compound  symmetry  case  experiment  theory  remark  result
Ba2Sr2P2O  #139  biaxially strained by +1% in the (001) plane  -  GW (G₀W₀@r²SCAN)  -  theoretical smallest valence-to-conduction band gap at the same k-point 1.524 eV
La2TaNbS8  #5  -  -  GGA-PBEsol  -  volume per atom 22.6 A^3/atom
Ge3Si  #115  +3% [001] uniaxial strain  -  GFN1-xTB (tight binding)  -  volume per atom 24.0 A^3/atom
B3PAsSb  #44  under 6 GPa  -  HSE  -  theoretical E_gap 1.17 eV
Mg2HgZn2Se5  R3m  -  -  HSE  -  unit-cell parameter a 4.163 Å; lattice constant c 51.27 Å; crystallographic density Dx 5.016 g cm⁻³; average nearest-neighbor distance 2.529 Å; minimum first-shell distance around Se 2.467 Å; maximum distance from Se to its first-shell neighbors 2.643 Å
Pd3Pt3Ag2  #12  -  -  optB88-vdW  doubtful: it includes the strain energy of another functional's geometry  formation enthalpy -0.03 eV atom⁻¹
BaMgAsCl  #129  -  -  PET-MAD-S 1.6 (machine-learned potential)  -  volume per atom 27.8 A^3/atom
Pt2Ag3  #71  -  -  SevenNet-l3i5 (machine-learned potential)  -  formation enthalpy 0.04 eV atom⁻¹
strontium carbide  #12  -  SrC2 (I4/mmm): highest zone-centre phonon = 1850 cm⁻¹ (powder)  HSE  without LO-TO splitting  maximum zone-center phonon frequency (no LO-TO splitting) 1953 cm-1
platinum silicide  #129  -  -  GGA-PBEsol  -  elastic modulus C33 440.8 GPa; elastic modulus C44 98.10 GPa; Poisson's ratio from the Hill-averaged bulk and shear moduli 0.316; isotropic aggregate VP 4.942 km s⁻¹; polycrystalline transverse sound velocity 2.562 km s⁻¹; θD from the mean sound velocity 351.4 K
Na2InRhCl6  R3  -  -  PET-OMat-S+D3(BJ) (machine-learned potential)  -  volume per atom 24.5 A^3/atom
ZrPdSn  F-43m  -  volume = 21.05 Å³/atom (diffraction)  r²SCAN  -  volume per atom 21.5 A^3/atom
Al4N3P  #8  sheared by +2.25% between the [010] and [100] axes  -  GAM  -  theoretical E_gap 0.82 eV
Cu2SiSe3  #44  -  -  MS2  -  density of states N(E) averaged over approximately EF ± 0.2 eV 0.067 states/eV per atom
BaMgO2  #129  -  -  PBE0-1/3  -  theoretical E_gap 5.69 eV
Y3GaN  #221  -0.8% [001] uniaxial strain  -  r²SCAN  -  crystallographic density Dx 5.506 g cm⁻³; average nearest-neighbor distance 2.556 Å; minimum first-shell distance around Ga 3.338 Å; maximum distance from Ga to its first-shell neighbors 3.354 Å; mean transverse normal strain 0.136 %